Calculated properties

## alpha-Li<sub>3</sub>N, -2% biaxial strain in the (0001) plane
PBEsol results
atomic volume: 10 Å³ per atom
experimental value: unstrained Li3N (P6/mmm): volume 11.36 Å³/atom (diffraction)

## In<sub>2</sub>Ga<sub>2</sub>B<sub>2</sub>AsSb<sub>5</sub> [Pmm2, orthorhombic], at 1.5 GPa
LDA results
DOS within ~0.4 eV of E<sub>F</sub>: 0.054 states/eV per atom

## 1T-PtSe<sub>2</sub> [P-3m1, trigonal], +3.6% shear strain between [1-100] and [11-20]
LDA results
DOS within ~0.2 eV of E<sub>F</sub>: 0.241 states/eV per atom
average Fermi velocity: 3.848 10⁵ m/s

## RbFeO6I [P312]
MACE-MPA-0 (machine-learned potential) results
atomic volume: 18 Å³ per atom